Computed values

Ni₃PdSi₈ (Pm3̄m) was studied in OFR2, where its calculated band-gap energy equals 0.00 eV.

Measurements on BeO (wurtzite, P63mc) at ambient pressure find a band gap of 10.6 eV. BeO (beryllium monoxide) (P6₃/m) (under 1.5 GPa pressure) was studied in HSE06 hybrid DFT, where its calculated band-gap energy equals 8.31 eV.